When bismuth-II is calculated with DFT-PBEsol, the volume is 32.7 Å³/atom. Experimentally, Bi (R-3m) has a volume of 35.07 Å³/atom (78 K, diffraction).
We ran PET-MAD-S 1.6 (machine-learned potential) on Os<sub>2</sub>Zr [P6<sub>3</sub>/mmc] (+1.2% biaxial strain parallel to (0001)) and found that its volume is 17.0 Å³/atom. Experimentally, unstrained Os2Zr (P63/mmc) has a volume of 16.57 Å³/atom (diffraction).
When AlB<sub>2</sub>N<sub>2</sub>P [P3m1] is calculated with MACE-MPA-0 (machine-learned potential), the volume is 9.4 Å³/atom.
When AlZnScC<sub>2</sub> [P-4m2] (at 4.5 GPa) is calculated with PET-OMat-S (machine-learned potential), the volume is 13.1 Å³/atom.
We ran DFT-PBEsol on V4GaS8 [F-43m] and found that its volume is 16.9 Å³/atom. In experiments on it, the volume is 17.34 Å³/atom (diffraction).
We ran PET-MAD-S 1.6 (machine-learned potential) on InSc<sub>2</sub>Y<sub>3</sub>N<sub>6</sub> [P3m1] (+0.5% biaxial strain parallel to (0001)) and found that its volume is 13.3 Å³/atom.
When MnSc<sub>2</sub>Ba<sub>2</sub>O<sub>6</sub> [I4/mmm] is calculated with DFT-PBEsol, the volume is 14.6 Å³/atom.
When cubic barium titanate (-1.6% biaxial strain parallel to (001)) is calculated with DFT (LDA), the volume is 12.0 Å³/atom. When unstrained BaTiO3 (Pm-3m) is measured, the volume is 13.14 Å³/atom (298 K, diffraction).
We ran PET-OMat-S+D3(BJ) (machine-learned potential) on VNb<sub>2</sub>TaO<sub>10</sub> [P-4] and found that its volume is 14.2 Å³/atom.
When SnTi<sub>2</sub>SrO<sub>6</sub> [P4/mmm] (at 1.5 GPa) is calculated with AM05, the volume is 11.8 Å³/atom.
When Ru<sub>6</sub>V<sub>6</sub>NbB<sub>8</sub> [P6/m] is calculated with DFT-PBE, the volume is 10.6 Å³/atom.
We ran DFT-PBEsol on Ba2H3NO6 [P-62m] (+2.4% biaxial strain in the (0001) plane) and found that its volume is 13.3 Å³/atom. Measurements on unstrained Ba2H3NO6 (P-62m) find a volume of 13.09 Å³/atom (150 K, diffraction).
We ran SevenNet-l3i5 (machine-learned potential) on ZrTa2Fe [P4/mmm] and found that its volume is 17.6 Å³/atom.
When t-zirconia is calculated with RPBE, the volume is 11.9 Å³/atom. In the lab, it shows a volume of 11.16 Å³/atom (diffraction).
When In3Cu5O4 [C2] is calculated with DFT-r2SCAN, the volume is 16.6 Å³/atom.
When orthorhombic tridymite (silica) [C222<sub>1</sub>] is calculated with MACE-MPA-0 (machine-learned potential), the volume is 15.8 Å³/atom. When SiO2 (C2221) is measured, the volume is 15.08 Å³/atom (diffraction).
We ran PBE+D3(BJ) on PtTaS<sub>4</sub> [P2/m] (at 1 GPa) and found that its volume is 18.6 Å³/atom.
We ran MACE-MPA-0 (machine-learned potential) on TaNbCr3Mn [R3m] and found that its volume is 13.7 Å³/atom.
When CoMnCa<sub>2</sub>O<sub>6</sub> [P4/mmm] is calculated with PET-OMat-S (machine-learned potential), the volume is 11.0 Å³/atom.
When B11 ZrAg [P4/nmm] is calculated with DFT-PBEsol, the volume is 19.4 Å³/atom. As measured, it has a volume of 19.85 Å³/atom (diffraction).
When SnHf<sub>2</sub>GeO<sub>8</sub> [Immm] is calculated with SevenNet-l3i5+D3(BJ) (machine-learned potential), the volume is 11.8 Å³/atom.
We ran MACE-MPA-0 (machine-learned potential) on Hf<sub>2</sub>YKO<sub>6</sub> [Amm2] and found that its volume is 14.0 Å³/atom.
We ran DFT (LDA) on cadmium sulfide [P6<sub>3</sub>mc] and found that its volume is 24.1 Å³/atom. In experiments on CdS (F-43m), the volume is 24.81 Å³/atom (diffraction).
When MoWN<sub>2</sub> [Pmm2] (-2% biaxial strain parallel to (100)) is calculated with DFT-PBE, the volume is 10.0 Å³/atom.
We ran r2SCAN+D3(BJ) on B2 AuMg and found that its volume is 17.2 Å³/atom. When AuMg (Pm-3m) is measured, the volume is 17.48 Å³/atom (diffraction).
When cubic MoBaO<sub>3</sub> is calculated with DFT-PBEsol, the volume is 13.0 Å³/atom.
When PbBrI [F-43m] (at 4 GPa) is calculated with optB88-vdW, the volume is 35.1 Å³/atom.
We ran DFT-PBE on WGeSi [Cm] and found that its volume is 14.6 Å³/atom.
We ran DFT-PBEsol on GeSe2 [I-42d] and found that its volume is 27.1 Å³/atom.
When In2AlP2As [Imm2] is calculated with DFT-PBE, the volume is 25.3 Å³/atom.
We ran DFT-PBE on ZnSiPBi [R3m] (at 2 GPa) and found that its volume is 24.2 Å³/atom.
We ran PET-OMat-S (machine-learned potential) on Hg2STe [P3m1] and found that its volume is 31.9 Å³/atom.